yttrium hypocarbide (Y₂C) (Cmcm); AM05; volume: 23 Å³/atom [expt.: Y2C (R-3m): volume 22.71 Å³/atom (diffraction)]
In2S3 (R-3); DFT (r2SCAN); volume: 23 Å³/atom [expt.: In2S3 (R-3c): volume 21.83 Å³/atom (diffraction)]
Cs₃AuBr₂ (I4/mmm); rev-vdW-DF2; volume: 49 Å³/atom
H2As2ZrO6 (P-3); DFT (LDA); volume: 12 Å³/atom
ordered Mg₀.₄Cd₀.₆Te (I4̄m2); DFT (r2SCAN); volume: 35 Å³/atom
Sr₂AgHg (Amm2); DFT (r2SCAN); volume: 33 Å³/atom
Mg2Zn3Te5 (Imm2); r2SCAN+rVV10; volume: 30 Å³/atom
Cu2Ga2Se3S (C2), at 4 GPa; MS1; volume: 20 Å³/atom
ordered Ga₀.₃₇₅Al₀.₆₂₅ (Cmmm); HISS+SOC (remark: doubtful: it relaxed to a cell whose proportions differ from the given one's by over 8%); volume: 17 Å³/atom
Nb₆VPt (Pm3̄); PET-OMat-S (machine-learned potential); volume: 18 Å³/atom
CaPtPb2O6 (Cmmm), at 2.5 GPa; mBEEF; volume: 14 Å³/atom
Ra₂AuInO₄ (P4/mmm), +1.5% equibiaxial strain in (110); PET-MAD-S 1.6 (machine-learned potential); volume: 20 Å³/atom
YScAg₂Ge₂ (P3m1); hybrid DFT (HSE06); volume: 20 Å³/atom
Hf3TiGe2 (Fmm2); DFT (r2SCAN); volume: 18 Å³/atom
Al₃BP₃As (Pmm2), +1.5% equibiaxial strain in (001); mBEEF; volume: 19 Å³/atom
BeZnSeTe (R3m), under uniaxial strain of +3% in the [11̄00] direction; DFT-PBEsol; volume: 22 Å³/atom